Calculated properties

Compound	Space group	System	Method	Remark	Result	lab value
gallium antimonide (GaSb)	-	biaxial ε∥ = -1%, (001) plane	PET-OMat-S (machine-learned potential)	without LO-TO splitting	top optical phonon 216 cm⁻¹	GaSb (F-43m): highest zone-centre phonon = 226 cm⁻¹ (by Raman scattering, on a bulk sample)
Hf2IrAg intermetallic	P4/mmm	-	rMS-RPBEl	-	energy of formation -0.5 eV per atom	-
Cd2Sn2BiAs3	C2	-	HSE06 hybrid DFT	-	energy of formation -0.1 eV per atom	-
RuTeF	P3m1	-	r2SCAN meta-GGA	doubtful: it includes the strain energy of another functional's geometry	energy of formation -0.7 eV per atom	-
zinc gallium aluminum oxide (Zn2GaAl3O8)	R-3m	biaxial ε∥ = -1.2%, (0001) plane	r2SCAN meta-GGA	-	lattice constant a 5.667 Å; lattice constant c 14.31 Å; density 5.124 g/cm³; mean distance to the nearest neighbour 1.914 Å; shortest distance from Zn to its first shell of neighbours 1.938 Å; longest distance from Zn to its first shell of neighbours 1.956 Å	-
Ca2InIO6	R3	-	HSE06 hybrid DFT	-	energy of formation -1.5 eV per atom	-
NbMo4 intermetallic	P-1	-	r2SCAN meta-GGA	-	volume 16 Å³ per atom	-
CdHgSTe	Pm	-	CAM-B3LYP	-	calculated band gap 3.0 eV	-